Sc<sub>4</sub>GeS<sub>3</sub> in I4/mmm, no. 139 / phonons alone in r2SCAN, at 300 K / mean free path of electrons at 300 K in r2SCAN, with any correction for spin-orbit coupling: 7.3 nm / phonon-limited resistivity at 300 K in r2SCAN, with any correction for spin-orbit coupling: 21.85 μΩ cm
Ta<sub>2</sub>Se in P4/nmm, no. 129 / the Boltzmann equation for a metal (on r2SCAN's electron-phonon coupling, with PBEsol's spin-orbit correction) / mean free path of electrons at 300 K in r2SCAN, with any correction for spin-orbit coupling: 2.3 nm / phonon-limited resistivity at 300 K in r2SCAN, with any correction for spin-orbit coupling: 198.54 μΩ cm / resistivity at 300 K of a square wire 8 nm wide in r2SCAN, with any correction for spin-orbit coupling: 183.2 μΩ cm / Drude lifetime of the electrons at 300 K in r2SCAN, with any correction for spin-orbit coupling: 5.4 fs / ratio of the highest to the lowest resistivity by direction in r2SCAN, with any correction for spin-orbit coupling: 3.29 / phonon-limited resistivity at 300 K along the best direction in r2SCAN, with any correction for spin-orbit coupling: 152.47 μΩ cm
Pd<sub>3</sub>Pb<sub>2</sub>Sb in Cmc2<sub>1</sub>, no. 36 / the Boltzmann equation for a metal (on r2SCAN's electron-phonon coupling, with PBEsol's spin-orbit correction) / mean free path of electrons at 300 K in r2SCAN, with any correction for spin-orbit coupling: 5.8 nm / phonon-limited resistivity at 300 K: 44.61 μΩ cm / resistivity at 300 K of a square wire 8 nm wide in r2SCAN, with any correction for spin-orbit coupling: 72.1 μΩ cm / Drude lifetime of the electrons at 300 K in r2SCAN, with any correction for spin-orbit coupling: 7.9 fs / ratio of the highest to the lowest resistivity by direction in r2SCAN, with any correction for spin-orbit coupling: 1.18 / phonon-limited resistivity at 300 K along the best direction in r2SCAN, with any correction for spin-orbit coupling: 40.93 μΩ cm
Li<sub>8</sub>CaCd<sub>4</sub> in I4/mmm, no. 139 / phonons alone in r2SCAN, at 300 K / mean free path of electrons at 300 K in r2SCAN, with any correction for spin-orbit coupling: 7.3 nm / phonon-limited resistivity at 300 K: 16.89 μΩ cm
Lu<sub>5</sub>Pb<sub>3</sub> in P6<sub>3</sub>/mcm, no. 193 / the Boltzmann equation for a metal (on r2SCAN's electron-phonon coupling, with PBEsol's spin-orbit correction) / mean free path of electrons at 300 K in r2SCAN, with any correction for spin-orbit coupling: 5.2 nm / phonon-limited resistivity at 300 K in r2SCAN, with any correction for spin-orbit coupling: 99.38 μΩ cm / resistivity at 300 K of a square wire 8 nm wide in r2SCAN, with any correction for spin-orbit coupling: 104.3 μΩ cm / Drude lifetime of the electrons at 300 K: 17.2 fs / ratio of the highest to the lowest resistivity by direction in r2SCAN, with any correction for spin-orbit coupling: 1.57 / phonon-limited resistivity at 300 K along the best direction in r2SCAN, with any correction for spin-orbit coupling: 75.44 μΩ cm
SrCu<sub>2</sub>As<sub>2</sub> in C2/m, no. 12 / phonons alone in r2SCAN, at 300 K / mean free path of electrons at 300 K in r2SCAN, with any correction for spin-orbit coupling: 8.8 nm / phonon-limited resistivity at 300 K: 38.08 μΩ cm [measured: SrCu2As2 (I4/mmm): resistivity = 54 μΩ cm (in the basal plane, 300 K, four-probe ac)]
Ti<sub>3</sub>ZnO in Cmcm, no. 63 / phonons alone in r2SCAN, at 300 K / mean free path of electrons at 300 K in r2SCAN, with any correction for spin-orbit coupling: 3.2 nm / phonon-limited resistivity at 300 K in r2SCAN, with any correction for spin-orbit coupling: 44.98 μΩ cm
TmNi6Si4 in P-6m2 / phonons alone in r2SCAN, at 300 K / mean free path of electrons at 300 K in r2SCAN, with any correction for spin-orbit coupling: 8.2 nm / phonon-limited resistivity at 300 K: 25.04 μΩ cm
In<sub>4</sub>SbTe<sub>3</sub> in I4/mmm, no. 139 / the Boltzmann equation for a metal (on r2SCAN's electron-phonon coupling, with PBEsol's spin-orbit correction) / mean free path of electrons at 300 K in r2SCAN, with any correction for spin-orbit coupling: 8.2 nm / phonon-limited resistivity at 300 K in r2SCAN, with any correction for spin-orbit coupling: 19.35 μΩ cm / resistivity at 300 K of a square wire 8 nm wide in r2SCAN, with any correction for spin-orbit coupling: 29.8 μΩ cm / Drude lifetime of the electrons at 300 K in r2SCAN, with any correction for spin-orbit coupling: 7.0 fs / ratio of the highest to the lowest resistivity by direction: 1.07 / phonon-limited resistivity at 300 K along the best direction: 18.92 μΩ cm
Ca<sub>2</sub>GaSn in Amm2, no. 38 / the Boltzmann equation for a metal (on r2SCAN's electron-phonon coupling, with PBEsol's spin-orbit correction) / mean free path of electrons at 300 K in r2SCAN, with any correction for spin-orbit coupling: 10.4 nm / phonon-limited resistivity at 300 K: 38.03 μΩ cm / resistivity at 300 K of a square wire 8 nm wide in r2SCAN, with any correction for spin-orbit coupling: 31.7 μΩ cm / Drude lifetime of the electrons at 300 K in r2SCAN, with any correction for spin-orbit coupling: 19.6 fs / ratio of the highest to the lowest resistivity by direction in r2SCAN, with any correction for spin-orbit coupling: 8.43 / phonon-limited resistivity at 300 K along the best direction in r2SCAN, with any correction for spin-orbit coupling: 16.55 μΩ cm
In<sub>3</sub>Se<sub>4</sub> in R-3m, no. 166 / phonons alone in r2SCAN, at 300 K / mean free path of electrons at 300 K in r2SCAN, with any correction for spin-orbit coupling: 5.1 nm / phonon-limited resistivity at 300 K: 99.30 μΩ cm
Nb<sub>2</sub>ReB<sub>2</sub> in P4/mbm, no. 127 / the Boltzmann equation for a metal (on r2SCAN's electron-phonon coupling, with PBEsol's spin-orbit correction) / mean free path of electrons at 300 K in r2SCAN, with any correction for spin-orbit coupling: 7.2 nm / phonon-limited resistivity at 300 K in r2SCAN, with any correction for spin-orbit coupling: 22.25 μΩ cm / resistivity at 300 K of a square wire 8 nm wide in r2SCAN, with any correction for spin-orbit coupling: 36.2 μΩ cm / Drude lifetime of the electrons at 300 K: 12.16 fs / ratio of the highest to the lowest resistivity by direction in r2SCAN, with any correction for spin-orbit coupling: 1.14 / phonon-limited resistivity at 300 K along the best direction in r2SCAN, with any correction for spin-orbit coupling: 20.38 μΩ cm
SrNi<sub>3</sub>Ge<sub>2</sub> in P6<sub>3</sub>/mmc, no. 194 / phonons alone in r2SCAN, at 300 K / mean free path of electrons at 300 K in r2SCAN, with any correction for spin-orbit coupling: 9.9 nm / phonon-limited resistivity at 300 K: 12.63 μΩ cm
Sc<sub>2</sub>TiN<sub>2</sub> in Immm, no. 71 / phonons alone in r2SCAN, at 300 K / mean free path of electrons at 300 K in r2SCAN, with any correction for spin-orbit coupling: 4.5 nm / phonon-limited resistivity at 300 K in r2SCAN, with any correction for spin-orbit coupling: 29.90 μΩ cm
Pd<sub>8</sub>Sn<sub>2</sub>Ge in P4/mmm, no. 123 / the Boltzmann equation for a metal (on r2SCAN's electron-phonon coupling, with PBEsol's spin-orbit correction) / mean free path of electrons at 300 K in r2SCAN, with any correction for spin-orbit coupling: 17.2 nm / phonon-limited resistivity at 300 K: 20.03 μΩ cm / resistivity at 300 K of a square wire 8 nm wide in r2SCAN, with any correction for spin-orbit coupling: 62.4 μΩ cm / Drude lifetime of the electrons at 300 K in r2SCAN, with any correction for spin-orbit coupling: 27.8 fs / ratio of the highest to the lowest resistivity by direction in r2SCAN, with any correction for spin-orbit coupling: 1.05 / phonon-limited resistivity at 300 K along the best direction in r2SCAN, with any correction for spin-orbit coupling: 19.70 μΩ cm
BeHfTe in Cmcm, no. 63 / the Boltzmann equation for a metal (on r2SCAN's electron-phonon coupling, with PBEsol's spin-orbit correction) / mean free path of electrons at 300 K in r2SCAN, with any correction for spin-orbit coupling: 11.6 nm / phonon-limited resistivity at 300 K in r2SCAN, with any correction for spin-orbit coupling: 32.10 μΩ cm / resistivity at 300 K of a square wire 8 nm wide in r2SCAN, with any correction for spin-orbit coupling: 32.7 μΩ cm / Drude lifetime of the electrons at 300 K in r2SCAN, with any correction for spin-orbit coupling: 17.1 fs / ratio of the highest to the lowest resistivity by direction: 15.03 / phonon-limited resistivity at 300 K along the best direction: 19.72 μΩ cm
Pd5AlP in P4/mmm / phonons alone in r2SCAN, at 300 K / mean free path of electrons at 300 K in r2SCAN, with any correction for spin-orbit coupling: 24.0 nm / phonon-limited resistivity at 300 K: 14.83 μΩ cm
Sn<sub>2</sub>Te<sub>3</sub> in R-3m, no. 166 / the Boltzmann equation for a metal (on r2SCAN's electron-phonon coupling, with PBEsol's spin-orbit correction) / mean free path of electrons at 300 K in r2SCAN, with any correction for spin-orbit coupling: 3.6 nm / phonon-limited resistivity at 300 K: 84.84 μΩ cm / resistivity at 300 K of a square wire 8 nm wide in r2SCAN, with any correction for spin-orbit coupling: 99.6 μΩ cm / Drude lifetime of the electrons at 300 K in r2SCAN, with any correction for spin-orbit coupling: 5.1 fs / ratio of the highest to the lowest resistivity by direction in r2SCAN, with any correction for spin-orbit coupling: 1.63 / phonon-limited resistivity at 300 K along the best direction in r2SCAN, with any correction for spin-orbit coupling: 73.87 μΩ cm
Pd<sub>4</sub>Si in Cmmm, no. 65 / phonons alone in r2SCAN, at 300 K / mean free path of electrons at 300 K in r2SCAN, with any correction for spin-orbit coupling: 17.9 nm / phonon-limited resistivity at 300 K in r2SCAN, with any correction for spin-orbit coupling: 7.08 μΩ cm
ordered Mg<sub>0.9375</sub>Cd<sub>0.0625</sub> in P-6m2, no. 187 / phonons alone in r2SCAN, at 300 K / mean free path of electrons at 300 K in r2SCAN, with any correction for spin-orbit coupling: 20.7 nm / phonon-limited resistivity at 300 K in r2SCAN, with any correction for spin-orbit coupling: 6.44 μΩ cm
La<sub>5</sub>As<sub>4</sub>S in Immm, no. 71 / phonons alone in r2SCAN, at 300 K / mean free path of electrons at 300 K in r2SCAN, with any correction for spin-orbit coupling: 12.9 nm / phonon-limited resistivity at 300 K: 28.61 μΩ cm
Mg<sub>3</sub>FeAl<sub>9</sub>Si<sub>5</sub> in P-62m, no. 189 / phonons alone in r2SCAN, at 300 K / mean free path of electrons at 300 K in r2SCAN, with any correction for spin-orbit coupling: 6.6 nm / phonon-limited resistivity at 300 K: 49.86 μΩ cm
TiTa6Nb2 in P-3m1 / the Boltzmann equation for a metal (on r2SCAN's electron-phonon coupling, with PBEsol's spin-orbit correction) / mean free path of electrons at 300 K in r2SCAN, with any correction for spin-orbit coupling: 1.7 nm / phonon-limited resistivity at 300 K in r2SCAN, with any correction for spin-orbit coupling: 63.11 μΩ cm / resistivity at 300 K of a square wire 8 nm wide in r2SCAN, with any correction for spin-orbit coupling: 68.5 μΩ cm / Drude lifetime of the electrons at 300 K: 3.87 fs / ratio of the highest to the lowest resistivity by direction in r2SCAN, with any correction for spin-orbit coupling: 1.31 / phonon-limited resistivity at 300 K along the best direction in r2SCAN, with any correction for spin-orbit coupling: 58.15 μΩ cm
Ta<sub>4</sub>C<sub>3</sub> in R3m, no. 160 / the Boltzmann equation for a metal (on r2SCAN's electron-phonon coupling, with PBEsol's spin-orbit correction) / mean free path of electrons at 300 K in r2SCAN, with any correction for spin-orbit coupling: 8.1 nm / phonon-limited resistivity at 300 K: 64.16 μΩ cm / resistivity at 300 K of a square wire 8 nm wide in r2SCAN, with any correction for spin-orbit coupling: 104.4 μΩ cm / Drude lifetime of the electrons at 300 K in r2SCAN, with any correction for spin-orbit coupling: 22.6 fs / ratio of the highest to the lowest resistivity by direction in r2SCAN, with any correction for spin-orbit coupling: 1.43 / phonon-limited resistivity at 300 K along the best direction in r2SCAN, with any correction for spin-orbit coupling: 57.68 μΩ cm [measured: TaC0.75 (alloy, γ, Fm-3m): resistivity = 110.8 μΩ cm]